First-principles data

formula	space group	system	theory	remark	result	expt.
zinc-blende CdTe	F-43m	(110) surface, 9.4 Å film	r2SCAN+D4	-	calculated smallest direct gap 1.875 eV	bulk CdTe (F-43m): band gap 1.5 eV (bulk)
LaAu	Cmcm, no. 63	Y at the La position (Y(La)), site fraction 1/12	DFT (PBEsol)	-	density of states within about 0.4 eV of the Fermi level 0.811 states/eV per atom	-
In2PO5	P-1	N substituting for O (site 1 of 5), 1 in 20	DFT (PBEsol)	-	substitution energy 4.36 eV	-
ordered Sn0.25Si0.25Ge0.5	P3m1, no. 156	-	PET-OMAD-S (machine-learned potential)	-	volume 24.7 Å³ per atom	-
ordered Zr0.25Ti0.75B2	P6/mmm, no. 191	-	PET-OMat-S (machine-learned potential)	-	volume 9.0 Å³ per atom	-
ordered Ba0.8Sr0.2	I4/m, no. 87	-	DFT (PBE)	without LO-TO splitting	top optical phonon 96 cm⁻¹	-
ZrTe2	P-3m1, no. 164	-	PBE+D3(BJ)	-	density of states within about 0.4 eV of the Fermi level 0.343 states/eV per atom	-
M'-YTaO4	-	neutral Li at an interstitial site (Li(i)), 24-atom supercell	DFT (PBE)	-	largest shift of a host atom 0.243 Å	-
SnPb3Te4	Pm-3m, no. 221	-	DFT (PBE)	doubtful: the cell and its end members may not have kept one structure	energy of mixing from SnTe and PbTe in the Fm-3m structure 4.193 meV/atom	-
BaSeS3	P21/m, no. 11	(100) facet, film 16.3 angstroms in thickness	LAK	-	electron affinity 3.42 eV	-
Ta2O5	Pmmn, no. 59	(010) facet, film 13.0 angstroms in thickness	DFT (PBEsol)	-	calculated smallest direct gap 1.912 eV	bulk Ta2O5 (Amm2): band gap 4.0 eV (powder, diffuse reflectance)
ordered Sc0.25In0.5Al0.25N	P2/m, no. 10	-	DFT (PBEsol)	-	mean distance from In to its 6 nearest neighbours 2.306 Å	-
ZrSeTe	P3m1, no. 156	neutral H at an interstitial site (H(i)), 27-atom supercell	PBE+D3(BJ)	-	density of states within about 0.4 eV of the Fermi level 0.255 states/eV per atom	-
ordered GaSb0.4P0.4As0.2	Pm, no. 6	-	DFT (PBE)	doubtful: it includes the strain energy of another functional's geometry	energy of formation -0.24 eV per atom	-
Sc2AlN3	C2/m, no. 12	-	DFT (PBEsol)	-	lattice constant a 10.15 Å; lattice constant b 3.076 Å; lattice constant c 8.733 Å; density 4.278 g/cm³; mean distance to the nearest neighbour 2.133 Å; β of the conventional cell 115.2 °	-
Sc3CuS3Te2	P-62m, no. 189	-	DFT (PBE)	-	density 3.054 g/cm³; mean distance to the nearest neighbour 2.423 Å; lattice constant a 9.106 Å; lattice constant c 4.162 Å; mean distance from Te to its 3 nearest neighbours 2.852 Å	-